First-principles data

DFT-PBE gives IrSrO$_{3}$ (space group #63) a density ρ of 8.639 g/cc, an average nearest-neighbor distance of 2.129 angstrom, an a of 3.271 angstrom, a unit cell dimension b of 10.25 angstrom, a unit cell dimension c of 7.515 angstrom and a mean Sr–neighbor distance (8 nearest neighbors) of 2.579 angstrom. SevenNet-0 (machine-learned potential) predicts that FeIn2O4 (space group Fd-3m) has a speed of sound (longitudinal, polycrystalline) of 5.404 km/s, a transverse sound velocity v$_{t}$ of the polycrystalline aggregate of 2.547 km/s and a Debye temperature Θ$_{D}$ from the average sound velocity of 358.8 K. DFT-PBE predicts that a substitutional B impurity at the Ge site in Si$_{4}$GeC$_{3}$ (space group #215) (1 of 4 replaced) has an a of 4.626 angstrom, an average bond length at the dopant site (4 nearest neighbors) of 1.928 angstrom and a lattice volume change on a per-atom basis of -3.765 %. DFT-PBEsol predicts that Bi$_{4}$P$_{4}$TeS$_{5}$ (space group #10) has a D(E) averaged from about 0.4 eV below to about 0.4 eV above E$_{F}$ of 0.351 states/eV per atom. DFT-PBEsol gives a neutral Ge vacancy in TiGeO$_{4}$ (space group #88) (vs. pure elements, 24 atoms/cell) a defect formation energy of 10.67 eV. PBE+D3(BJ) gives Mo$_{2}$Ta$_{2}$S$_{5}$Te$_{3}$ (space group #8) (remark: doubtful) a D(E) averaged from about 0.4 eV below to about 0.4 eV above E$_{F}$ of 0.454 states/eV per atom. DFT-PBE predicts that Al substituting for Zn in Mg3ZnO4 (space group Cmmm) (1 in 4) has a theoretical largest gap near E$_{F}$ of 2.928 eV and a theoretical HOMO-LUMO energy gap ΔE$_{HL}$ of 0.000 eV. DFT-PBE predicts that a substitutional Al impurity at the Ge site (site 1 of 2) in SnGe$_{2}$Si$_{3}$N$_{8}$ (space group #6) (1 of 4 replaced) has a theoretical largest gap near E$_{F}$ of 2.711 eV and a theoretical HOMO-LUMO energy gap ΔE$_{HL}$ of 0.000 eV. r2SCAN+D3(BJ) predicts that Zr$_{2}$Hf$_{3}$S$_{10}$ (space group #12) has a mean layer spacing of 5.854 angstrom. DFT-PBEsol predicts that the (11$\bar{2}$0) face of Al$_{3}$Ga$_{2}$As$_{4}$Sb (space group #160) (6.1 Å thin film) has an E$_{vac}$ − E$_{VBM}$ of 5.12 eV. HSE06@PBE gives the (11-20) surface of Li2NbBiO6 (space group R-3) (7.9 Å film) a theoretical minimum direct band gap of 2.423 eV. PBE+D3 predicts that the (0 1 0) face of GeSiO$_{4}$ (space group #65) (9.2 Å thin film) has an E$_{vac}$ − E$_{VBM}$ of 7.48 eV. DFT (LDA) gives the (11$\bar{2}$0) face of ZnCu (space group #166) (5.2 Å thin film) a work function of 4.62 eV. DFT (r2SCAN) gives the (001) surface of Ga2Al2GeO8 (space group C2/m) (15.2 Å film) an electron affinity χ of 4.84 eV. DFT-PBE predicts that a substitutional F impurity at the O site in cubic silver oxide (space group #224) (1 of 8 replaced) (remark: doubtful) has an energy of substitution of -0.44 eV. DFT (r2SCAN) predicts that the (0 1 0) face of AlGaN$_{2}$ (space group #8) (7.9 Å thin film) has an E$_{vac}$ − E$_{VBM}$ of 5.95 eV. optB88-vdW gives a sheet of Ca2FeO3Cl (space group P4/nmm) (1 layer) a theoretical E$_{g}$ of 0.00 eV. When bulk Ca2FeO3Cl (P4/nmm) is measured, the optical gap is 2.19 eV (from a direct-gap Tauc fit, at an unstated temperature, by optical absorption). WC predicts that MoWTa$_{2}$ (space group #71) (remark: doubtful: it includes the strain energy of another functional's geometry) has a formation energy per atom of -0.09 eV/atom. DFT (r2SCAN) gives ZnMgF$_{4}$ (space group #109) an electron effective mass of 0.51 m₀. DFT (LDA) gives Ti2FeCo2Ga (space group Cmcm) a magnetic moment of 0.32 μB per atom. DFT-PBEsol gives the (10-11) surface of rhombohedral Bi (space group R-3m) (7.4 Å film) (remark: doubtful) a work function of 4.28 eV. Experimentally, Bi (R-3m) has a work function of 4.32 eV (mean of literature values). hybrid DFT (HSE06) gives wurtzite magnesium telluride a theoretical largest gap near E$_{F}$ of 3.324 eV and a theoretical HOMO-LUMO energy gap ΔE$_{HL}$ of 3.324 eV. As measured, it has a band gap of 3.49 eV (β, wurtzite, direct). DFT-PBEsol predicts that the (1 0 0) face of Cs$_{4}$PF (space group #31) (5.7 Å thin film) (remark: doubtful) has a D(E) averaged from about 0.2 eV below to about 0.2 eV above E$_{F}$ of 0.433 states/eV per atom. hybrid DFT (HSE06) predicts that the (11$\bar{2}$0) face of ScAgS$_{2}$ (space group #160) (3.8 Å thin film) has an electron affinity χ of 3.39 eV. DFT (r2SCAN) gives BiY$_{4}$SbS$_{3}$ (space group #187) (remark: doubtful: it includes the strain energy of another functional's geometry) a formation energy per atom of -1.73 eV/atom. PBE+D3(BJ) gives Li2Al2SiGe3O12 (space group P1) a reciprocal of the direction-averaged inverse hole effective mass of 2.235 m₀. DFT-PBEsol predicts that the (1 1 0) face of aluminum nitride (AlN) (space group #216) (4.6 Å thin film) has an E$_{vac}$ − E$_{VBM}$ of 5.22 eV. Experiment gives AlN (P63mc) an ionisation energy of 9.5 eV (air-exposed epitaxial film, unchanged after sputter and anneal, synchrotron ARUPS). DFT-PBEsol predicts that the (1 0 0) face of InSc$_{2}$N$_{3}$ (space group #12) (14.4 Å thin film) has a surface energy σ of 2.17 J m-2. PBE+D3(BJ) predicts that an isolated sheet of GeSSe (space group #156) (N = 3 layers) (remark: doubtful) has a work function of 5.48 eV. DFT (r2SCAN) gives a (001) thin film of hafnium oxide (HfO$_{2}$) (ca. 10 Å thick, outermost oxygen exchanged for sulfur) a theoretical E$_{g}$ of 3.10 eV. hybrid DFT (HSE06) gives the (10-10) surface of wurtzite InN (space group P63mc) (15.5 Å film) a theoretical minimum direct band gap of 0.781 eV. When bulk InN (P63mc) is measured, the band gap is 0.68 eV (300 K, direct). DFT-PBEsol predicts that rock-salt cadmium sulfide (space group #225) has a Hill shear modulus of 38.93 GPa, a Young's modulus E in the Hill approximation of 101.3 GPa, an elastic constant C$_{11}$ of 154.9 GPa, an elastic constant C$_{12}$ of 49.71 GPa, an elastic constant C$_{44}$ of 31.78 GPa and an isotropic Poisson ratio (VRH) of 0.301. Experiment gives CdS (P63mc) a shear modulus of 15 GPa and a Young's modulus of 45 GPa. Experiment gives CdS (hexagonal, P63mc) a Poisson's ratio of 0.38 (293 K, polycrystal average from single-crystal data).